Calculated properties

Crystal  Symmetry  Functional  Remark  Result  experimental value
Y2Pt4PbGa  P-3m1  M06-SX  -  calculated band-gap energy 0.00 eV  -
ZrTe3  P4/mmm  SCAN+rVV10  -  volume 28.2 Å³/atom  ZrTe3 (P21/m): volume 28.95 Å³/atom (293 K, diffraction)
LaPtAl  C2/m  GGA-PBEsol  -  density of states within about 0.2 eV of the Fermi energy 0.561 states/eV per atom; Voigt–Reuss–Hill shear modulus 34.60 GPa; E_VRH 90.83 GPa; polycrystalline Poisson's ratio ν (Hill average) 0.313; vL (polycrystal) 3.788 km/s; polycrystalline shear wave velocity 1.977 km/s  -
ScAlO3  P21/m  GAM  without LO-TO splitting  highest optical phonon frequency at Γ 772 cm⁻¹  -